Calculated properties

Na3Bi (Fm-3m) by DFT-r2SCAN => atomic volume 27.5 A^3/atom
KNaBi2Hf4O12 (Pmm2, orthorhombic), +1% biaxial strain in the (100) plane by SevenNet-l3i5 (machine-learned potential) => atomic volume 14.5 A^3/atom
ordered Ga1.5In0.5O3 (Cm, monoclinic) by DFT-PBEsol (remark: doubtful) => atomic volume 10.9 A^3/atom
monoclinic GaAlO3 by DFT (LDA) => atomic volume 9.8 A^3/atom
CaCd2As2 (P-3m1, trigonal), -1.5% biaxial strain in the (0001) plane by WC => atomic volume 23.2 A^3/atom; vs experiment: unstrained CaCd2As2 (P-3m1): volume 23.99 Å³/atom (diffraction)
YRu2P2 (I4/mmm, tetragonal) by vdW-DF => atomic volume 16.5 A^3/atom
Ag4HfSe2S2 (P-421m, tetragonal) by DFT-PBEsol => atomic volume 23.3 A^3/atom
Ca3CdO4 (Cmmm, orthorhombic) by PET-OMAD-S (machine-learned potential) => atomic volume 13.3 A^3/atom
HfWTi2O8 (Pm, monoclinic) by SevenNet-0 (machine-learned potential) => atomic volume 11.6 A^3/atom
Ag2Cu2OS (Cmm2), -3% uniaxial strain along [100] by DFT-PBE => atomic volume 19.0 A^3/atom
ZnAlGaSe4 (I-4, tetragonal) by PET-MAD-S 1.6 (machine-learned potential) => atomic volume 24.2 A^3/atom
kesterite copper manganese tin sulfide by DFT-PBE => atomic volume 20.8 A^3/atom
dicobalt silicide (P63/mmc, hexagonal) by PET-OMAD-S (machine-learned potential) => atomic volume 10.3 A^3/atom; vs experiment: Co2Si (Pnma): volume 10.89 Å³/atom (diffraction)
B31 nickel monosilicide by WC => atomic volume 11.9 A^3/atom; vs experiment: volume 12.15 Å³/atom (diffraction)
Zn3PbSSe2Te (Pm) by PET-OMAD-S (machine-learned potential) => atomic volume 26.1 A^3/atom
B20 RuGe (P213, cubic) by DFT-PBEsol => atomic volume 14.1 A^3/atom
Pb3ZrTi2O9 (Pmm2) by DFT-PBEsol => atomic volume 13.3 A^3/atom
PtCu2Al3 (Fmm2, orthorhombic), at 4.5 GPa by DFT-PBEsol => atomic volume 13.6 A^3/atom
FeCo3 (Pm-3m, cubic) by DFT-PBE => atomic volume 11.1 A^3/atom
Ge5Si9 (R3m, rhombohedral) by MACE-MPA-0 (machine-learned potential) => atomic volume 21.4 A^3/atom
Ta3Nb3V2N8 (P3m1, trigonal), -2.4% biaxial strain in the (0001) plane by DFT-PBEsol => atomic volume 9.7 A^3/atom
ordered Cd0.5Zn0.5S (P3m1, trigonal), -3% biaxial strain in the (11-20) plane by DFT-PBEsol => atomic volume 21.3 A^3/atom
SnGeSi4 (P3m1, trigonal) by GFN1-xTB (tight binding) => atomic volume 23.9 A^3/atom
wurtzite InAs (P63mc) by MACE-MPA-0 (machine-learned potential) => atomic volume 29.7 A^3/atom; vs experiment: InAs (F-43m): volume 27.79 Å³/atom (diffraction)